First-principles data

- monoclinic Al3Ta3C5 (Cm): PBEsol volume 11.2 Å³/atom
- tetragonal ZrHf3Sr4O12 (P4/m): MACE-MPA-0+D3(BJ) (machine-learned potential) volume 13.8 Å³/atom
- monoclinic ordered Ga0.5Al0.5N (Cm): PBE volume 11.2 Å³/atom
- tetragonal AlZnMn2 (P4/mmm): PBEsol volume 12.7 Å³/atom
- monoclinic zinc metagermanate (C2/m): PBEsol volume 11.2 Å³/atom
- ZnCd3TeSe3 (R3m): PET-OMat-S (machine-learned potential) volume 29.8 Å³/atom
- orthorhombic IrTiO4 (Cmmm): PBE volume 10.9 Å³/atom
- orthorhombic CdPt2CaSr (Imm2): SevenNet-0 (machine-learned potential) volume 24.3 Å³/atom
- Pb2TeS (P4/mmm): r2SCAN volume 30.9 Å³/atom
- monoclinic TaHfSe2Te2 (Pm): PBE+D3(BJ) volume 24.5 Å³/atom
- trigonal HgCd2Se3 (P3m1): Stillinger-Weber (force field) volume 27.8 Å³/atom
- tetragonal AlGa2NAs2 (I-4m2): PET-OMat-S+D3(BJ) (machine-learned potential) volume 18.5 Å³/atom
- orthorhombic NbTa5C3N3 (Amm2): PBEsol volume 11.6 Å³/atom
- NiAs-type vanadium phosphide (P63/mmc): SevenNet-0 (machine-learned potential) volume 13.4 Å³/atom; vs experiment: volume = 13.62 Å³/atom (diffraction)
- tetragonal VTa2C3 (I4/mmm): PBE volume 10.6 Å³/atom
- tetragonal WHf3O8 (P-4m2): PBEsol volume 10.6 Å³/atom
- monoclinic CdZnMg3O5 (P2/m): PBE volume 10.5 Å³/atom
- beta-sodium disulfide: PBEsol volume 21.6 Å³/atom; vs experiment: NaS (R-3m): volume = 26.23 Å³/atom (diffraction)
- triclinic Sn3AuPtGe5 (P1): PET-OMat-S (machine-learned potential) volume 21.5 Å³/atom
- MgZnSiO4 (Imma): PBE volume 9.8 Å³/atom
- SiC (Pm): PBE volume 11.0 Å³/atom; vs experiment: SiC (R3m): volume = 10.35 Å³/atom (diffraction)
- monoclinic SnZrS4 (P2/m): rev-vdW-DF2 volume 22.9 Å³/atom
- ReCoP (Pnma): PBEsol volume 11.6 Å³/atom
- orthorhombic ordered NiSn0.25Si0.75 (Pmm2): PBEsol volume 12.6 Å³/atom
- orthorhombic Sn4Pt (Ccce): PET-MAD-S 1.6 (machine-learned potential) volume 24.0 Å³/atom; vs experiment: volume = 23.39 Å³/atom (diffraction)
- monoclinic Ta2PdS2Se4 (Cm): PBE+D3(BJ) volume 20.4 Å³/atom
- tetragonal Al2Ti (I41/amd): EAM (force field) volume 16.6 Å³/atom; vs experiment: Al2Ti (Cmmm): volume = 16.09 Å³/atom (diffraction)
- monoclinic Pd3Ir (P21/m): MACE-MPA-0 (machine-learned potential) volume 15.0 Å³/atom
- orthorhombic ZnMg2CdO4 (Amm2): PBEsol volume 13.5 Å³/atom
- wurtzite zinc sulphide (P63mc): r2SCAN volume 19.6 Å³/atom; vs experiment: volume = 19.81 Å³/atom (diffraction)
- monoclinic Cd4HfSrSb4 (P2/m): MACE-MPA-0 (machine-learned potential) (remark: doubtful: it relaxed to a cell whose proportions differ from the given one's by over 8%) volume 28.2 Å³/atom
- rhombohedral Sn2K2O3: MACE-MPA-0 (machine-learned potential) volume 23.0 Å³/atom; vs experiment: volume = 21.28 Å³/atom (diffraction)